DFT results

Formula  Space group  System  Theory  Remark  Calculated widest gap in the density of states around E$_F$ [eV]  Calculated highest occupied to lowest unoccupied eigenvalue gap [eV]  lab value
Tl3SbTe3  R3m  -  vdW-DF  -  0.642  0.642  -
WMoS$_3$Se  P3m1, no. 156  -  r²SCAN+rVV10  -  0.968  0.968  -
lithium chromium oxide Li$_2$CrO$_4$  Cmcm, no. 63  -  LDA+U  -  2.590  2.590  -
titanium palladium platinum germanide Ti$_4$PdPt$_3$Ge$_4$  P$\bar{4}$3m, no. 215  -  r2SCAN  -  1.062  1.062  -
lead zirconium titanium oxide Pb$_3$ZrTi$_2$O$_9$  Cmm2, no. 35  neutral Zr-on-Ti antisite, simulation box of 30 atoms  mBJ  -  3.070  3.070  -
In$_3$GaSe$_3$S  P3m1, no. 156  substitutional Te on the S site, 1 out of 4  HSE06@PBE  -  1.129  1.129  -
K$_4$I$_3$Cl  Pm$\bar{3}$m, no. 221  substitutional Se on the Cl site, 1 out of 4  PBE+D3  -  2.972  0.000  -
Al4SeS3  P3m1  neutral S vacancy (site 2 of 3), 32-atom cell  HSE06@PBE  -  1.337  1.337  -
Sc$_2$Ga$_2$SiO$_8$  C2/m, no. 12  neutral Ga-on-Sc antisite, simulation box of 39 atoms  HSE06  -  5.089  5.089  -
Zn$_6$S$_5$Se  P3m1, no. 156  substitutional As on the S site (site 5 of 5), 1 out of 20  r2SCAN  doubtful: the moment doesn't fit the electron count, so bands are partly filled on this k-mesh  1.881  0.000  -
GeSi$_4$C$_5$  P3m1, no. 156  substitutional Sb on the Ge site, 1 out of 4  GFN1-xTB (tight binding)  -  1.367  0.000  -
monoclinic KO$_3$Cl  -  -  PBEsol  -  5.390  5.390  band gap = 8.0 eV (reflection and photoemission yield spectra)